DFT results

| crystal | space group | system | measured | functional | cell volume per atom [Å³ per atom] |
|---|---|---|---|---|---|
| La2NiIn5Ga5 | I-4m2 | -1.6% biaxial strain in the (001) plane | - | PBE | 23 |
| Nb3W2Mo2 | Fmm2 | (001) biaxial strain, ε = +0.75% | - | PET-OMat-S (machine-learned potential) | 17 |
| NiAgCu2 | P2 | - | - | PBEsol | 12 |
| BaSnF4 | P4/nmm | - | - | PBE+D3(BJ) | 18 |
| SiC | P63/mmc | - | SiC (R3m): volume 10.35 Å³/atom (diffraction) | r2SCAN+rVV10 | 15 |
| ordered Cd0.25Zn0.75S0.75Se0.25 | R3m | -0.5% strain applied along the [0001] axis | - | PBEsol | 21 |
| Ag2Ga2SSe3 | P3m1 | - | - | PBE+D3(BJ) | 24 |
| titanium dioxide-B | - | (001) biaxial strain, ε = +1.6% | unstrained TiO2 (P42/mnm): volume 10.38 Å³/atom (diffraction) | PET-OMat-S (machine-learned potential) | 12 |
| hexagonal hafnium diboride | - | -1.6% strain applied along the [0001] axis | unstrained HfB2 (P6/mmm): volume 9.90 Å³/atom (diffraction) | r2SCAN | 10 |
| ordered Ta0.5Nb0.5VO5 | Pm | - | - | PBEsol | 12 |
| ordered ReSe1.5Te0.5 | P3m1 | - | - | rev-vdW-DF2 | 21 |
| Mg5ZnO6 | C2/m | (001) biaxial strain, ε = +2% | - | PET-MAD-S 1.6 (machine-learned potential) | 10 |